Computed values

crystal; space group; system; method; result; measured
NbSn2; P6422; -; DFT (r2SCAN); V/N 20.7 Å³/atom; NbSn2 (Fddd): volume = 22.12 Å³/atom (diffraction)
TaNbReS6; Cm; -; rev-vdW-DF2; V/N 19.1 Å³/atom; -
TiTa2Al2; P4/mbm; -; DFT (PBEsol); lowest zone-center optical phonon frequency (negative if imaginary) 91.41 cm^-1; -
Ga2AlB2As5; Cm; (010) in-plane biaxial strain of -1%; DFT (PBEsol); calculated band gap 0.29 eV; -